Simulation summary

## BeCu2GeS4 (C2)
LDA results
calculated E_gap: 0.96 eV

## PbZn5S4Te2 (R3)
HSE06 results
calculated E_gap: 2.97 eV

## Na4BaAs2 (R-3m), +3% biaxial strain parallel to (10-10)
HSE12 results
calculated E_gap: 1.20 eV

## C4H8N2O2Se (P-1), +1% biaxial strain parallel to (010)
HSE06+D3 results
calculated E_gap: 3.39 eV

## Zr2Al2C3 (C2/m)
LAK results
calculated E_gap: 0.00 eV

## PdZnO2 (R-3m), +1.8% shear strain between [1-100] and [0001]
r2SCAN results
calculated E_gap: 0.00 eV

## Ge2PN3 (P21)
GW (G₀W₀@HSE06) results
calculated E_gap: 2.00 eV

## ZnSnCl6 (R-3), (0001)-plane biaxial strain: +3%, cell clamped out of plane
HSE06 results
calculated E_gap: 3.03 eV

## CaZn (Pnma)
HISS results
calculated E_gap: 0.00 eV

## Ti3MoCu3 (R3m), under 1.5 GPa pressure
PBEsol results
calculated E_gap: 0.00 eV

## TiNb2WCo2 (I4mm)
PBEsol results
calculated E_gap: 0.00 eV

## IrRhSi2 (P21/m), (010)-plane biaxial strain: +1%, cell clamped out of plane
SCAN results
calculated E_gap: 0.00 eV

## CuHg2AlTe4 (Pmn21), -1% [100] uniaxial strain
HSE06 results
calculated E_gap: 0.94 eV

## NiAg2Sn3 (P3m1)
r2SCAN results
calculated E_gap: 0.00 eV

## LaGa2 (P6/mmm), +2% [1-100] uniaxial strain
HSE06 results
calculated E_gap: 0.00 eV
lab value: unstrained LaGa2 (P6/mmm): band gap 0 eV (a metal, no gap)

## Li3SbS4 (lithium tetrathioantimonate) (I4/mmm), under 6 GPa pressure
EV93 results
calculated E_gap: 0.00 eV

## CrIr4 (I4/m), on the lattice of CrCo4
LDA results
calculated E_gap: 0.00 eV

## MnFe3PtNi3 (P-4m2)
LDA results
calculated E_gap: 0.00 eV

## B5P2As2Sb (R3m)
HSEsol results
calculated E_gap: 0.99 eV

## scheelite-type LuVO4 (I41/a)
HSE06 results
calculated E_gap: 4.30 eV
lab value: LuVO4 (I41/amd): optical gap 3.76 eV (at an unstated temperature, by optical absorption, on a single crystal)

## Ti2Cu3 (I4/mmm)
WC results
calculated E_gap: 0.00 eV

## Sc6Ru4FeCo (P4/mmm), +1% [100] uniaxial strain
PBEsol+DMFT results
calculated E_gap: 0.00 eV

## TlAlF6 (R-3)
PBEsol results
calculated E_gap: 3.29 eV

## LaCo2 (Fd-3m), ISPIN = 1
OFR2 results
calculated E_gap: 0.00 eV

## CS14 (R-3m), under 1.5 GPa pressure
r2SCAN0 results
calculated E_gap: 4.27 eV

## C6H12Se2 (P-1), under 0.5 GPa pressure
HSE06+D3 results
calculated E_gap: 2.71 eV

## SnS (P63/mmc)
HSE06 results
calculated E_gap: 0.00 eV
lab value: SnS (phase not stated): band gap 1.1 eV (indirect, bulk)

## scheelite-type barium molybdate(VI), -3% biaxial strain parallel to (001)
B3PW91 results
calculated E_gap: 6.07 eV
lab value: unstrained BaMoO4 (scheelite, I41/a): optical gap 4.47 eV (powder, ball-milled 30 min at 850 rpm, crystallite size 27 nm, UV-Vis absorption)

## Co2ZrSi2 (I4/mmm), -1.5% biaxial strain parallel to (100)
HSEsol results
calculated E_gap: 0.00 eV

## C2H6N10S2 (P-1)
HSE06+D3(BJ) results
calculated E_gap: 3.44 eV

## TiPdAl (P63/mmc)
HSE06 results
calculated E_gap: 0.00 eV

## Zr4Pd4In2BiSb (I-4), +0.5% biaxial strain parallel to (001)
PBEsol+DMFT results
calculated E_gap: 0.35 eV